Computed values

Crystal  Space group  Case  Method  Result  experimental value
Co3Ru3Nb2  P-4m2, #115  Au substituting for Ru (next to 4 Co, 4 Nb and 4 Ru), 8.33% Au  PBEsol  lattice constant a 3.757 Å; lattice constant c 7.395 Å; mean distance from the doped site to its 12 nearest neighbours 2.701 Å; change in volume per atom 0.649 %  -
KCsClI  P4/mmm, #123  -  PBEsol  lattice constant a 5.140 Å; lattice constant c 6.849 Å; density 3.069 g/cm³; mean distance to the nearest neighbour 3.424 Å; mean distance from K to its 6 nearest neighbours 3.564 Å; mean distance from Cs to its 6 nearest neighbours 3.564 Å  -
CdHgTe2  P-4m2  In substituting for Cd, 12.5% In  r²SCAN  lattice constant a 4.659 Å; lattice constant c 6.588 Å; mean distance from the doped site to its 4 nearest neighbours 2.860 Å; change in volume per atom 0.982 %  -
Au2Ti  I4/mmm, #139  -  PBEsol  lattice constant a 3.413 Å; lattice constant c 8.457 Å  a = 3.43, c = 8.538 Å (diffraction)